Computed values

We ran GFN1-xTB (tight binding) on TiV₂CrC₄ [No. 160] and found that its V/N is 8.5 Å3/atom.
Experimentally, MoN (P63mc) has a volume of 10.01 Å³/atom (diffraction). We ran PBEsol on MoN [Pm-3m] and found that its V/N is 11.3 Å3/atom.
We ran SevenNet-0 (machine-learned potential) on PbGe₇SeTe₇ [No. 8] ([100] axis strained uniaxially by -4.5%) and found that its V/N is 28.9 Å3/atom.
When HfRhIn₅ [No. 123] is calculated with MACE-MPA-0 (machine-learned potential), the V/N is 22.1 Å3/atom.
We ran SevenNet-l3i5 (machine-learned potential) on Ba₄Cu₂Au [No. 1] (Cm-ordered) and found that its V/N is 43.1 Å3/atom.
When ZrSeTe [No. 2] is calculated with rev-vdW-DF2, the V/N is 27.7 Å3/atom.
When Hf₂TaVS₈ [No. 156] is calculated with vdW-DF2, the V/N is 22.6 Å3/atom.
When Cu2ZnSnS4 (I-4) is measured, the volume is 20.02 Å³/atom (293 K, diffraction). We ran PBEsol on Cu2ZnSnS4 [C2] and found that its V/N is 19.4 Å3/atom.